Calculated properties

| Compound | Symmetry | Case | Method | Remark | Result | lab value |
|---|---|---|---|---|---|---|
| Sr2FeVO6 | P4/mmm | at 8 GPa | PBEsol | - | relative change in volume ΔV/V_0 -4.043 % | - |
| YCl₃ (yttrium chloride) | - | two-dimensional structure, biaxially strained in plane by +1.5% | r2SCAN | doubtful | hole eff. mass (directional harmonic avg.) 3.219 mₑ | - |
| ZrNb₂V₃N₆ (zirconium niobium vanadium nitride) | P3m1 | uniaxial strain ε = -1% along [0001] | PBE | - | lattice parameter a 2.930 angstrom; unit cell dimension c 15.92 angstrom; mass density 7.212 g/cm3; mean NN distance 2.132 angstrom; minimum distance from N to its nearest neighbors 2.074 angstrom; maximum distance from N to its first-shell neighbors 2.468 angstrom | - |
| CrNi3 | R-3m | - | r2SCAN | - | DOS near E_F (about ±0.2 eV) 1.290 states/eV per atom; Fermi velocity averaged over the Fermi surface 2.830 10⁵ m/s; degree of spin polarisation around E_F -38.60 %; largest single-site spin moment (m_max) 0.611 Bohr magnetons | - |
| In2GaSb3 | Imm2 | +1.6% uniaxial strain along [010] | PBEsol | - | V/N 32.5 Å^3/atom | - |
| WSeTe | - | two-dimensional structure, uniaxially strained by +1.5% along a shortest lattice vector | PBEsol | - | lowest zone-center optical phonon frequency (negative if imaginary) 139.1 cm-1 | - |
| Ni₂PdCuSn₄ intermetallic | P2/m | - | SevenNet-l3i5 (machine-learned potential) | - | isotropic shear modulus μ (Hill approximation) 20.05 GPa; aggregate Young's modulus Y (VRH) 56.25 GPa | - |
| TiSiO4 | R-3m | - | PBEsol | doubtful | hole eff. mass (directional harmonic avg.) 1.555 mₑ | - |
| zinc-blende CdS | - | at 6 GPa | r2SCAN+D3(BJ) | - | V/N 23.1 Å^3/atom | CdS (F-43m) at ambient pressure: volume 24.81 Å³/atom (diffraction) |
| Pb4C3Ge | Amm2 | -2% biaxial strain in the (010) plane | PBEsol | - | DOS near E_F (about ±0.2 eV) 0.194 states/eV per atom; total energy per atom referenced to zero strain 7.243 meV/atom; average in-plane stress (σ_xx + σ_yy)/2 (tensile > 0) -2.531 GPa | - |
| CaMgOS | R3m | - | PBEsol | - | V/N 15.5 Å^3/atom | - |
| Ge₂SiN₄ | Cc | shear strain of +2.25% between the [010] and [001] directions | PBEsol | - | calculated direct band gap 2.634 eV | - |